1. trigonal N1 Ti6 Y2 in P-3m1, at 1.5 GPa: CHGNet 0.3.0 (machine-learned potential) V/N 18.0 Å³/atom
2. orthorhombic ordered In0.25Ga0.75As0.5Sb0.5 in Pmm2: GGA-PBEsol V/N 27.0 Å³/atom
3. orthorhombic Ca1 Cd1 Cu4 O6 in Pmm2, +0.5% biaxial strain in the (001) plane: GGA-PBEsol V/N 12.0 Å³/atom
4. Ca3MgZn2N2As2 in Pm: GGA-PBEsol V/N 18.0 Å³/atom
5. rhombohedral Ca2 Re1 Rh3 in R-3m: PET-OMat-S (machine-learned potential) V/N 18.3 Å³/atom
6. rhombohedral B2 Ga5 N5 P2 in R3m: rev-vdW-DF2 V/N 11.4 Å³/atom
7. A15 Ta3Au: DFT-LDA V/N 16.9 Å³/atom [measured: volume 17.78 Å³/atom (diffraction)]
8. triclinic Cl7 Fe1 Te1 in P1, at 4 GPa: PET-OMat-S+D3(BJ) (machine-learned potential) V/N 23.3 Å³/atom [measured: Cl7 Fe1 Te1 (P1) at ambient pressure: volume 29.35 Å³/atom (diffraction)]
9. DyCuNiGe2 in I-4m2: GGA-PBEsol V/N 16.0 Å³/atom
10. monoclinic As3 B1 Ga4 Sb2 in Cm: r²SCAN V/N 22.9 Å³/atom
11. UV2 in Fd-3m, +4.5% uniaxial strain along [001]: N12 V/N 16.1 Å³/atom
12. TiGa7 in Fm-3m: r²SCAN V/N 16.6 Å³/atom
13. monoclinic Fe1 Rh2 Se6 in C2/m: PET-OMat-S (machine-learned potential) V/N 18.7 Å³/atom
14. monoclinic magnesium ditantalate in C2/m: CHGNet 0.3.0+D3(BJ) (machine-learned potential) V/N 12.5 Å³/atom [measured: MgTa2O6 (P42/mnm): volume 11.38 Å³/atom (diffraction)]
15. HfSn4S4Se6 in P3m1: r2SCAN+rVV10 V/N 24.8 Å³/atom
16. rhombohedral rubidium niobate in R3m: HSE V/N 13.7 Å³/atom [measured: RbNbO3 (P-1): volume 17.24 Å³/atom (diffraction)]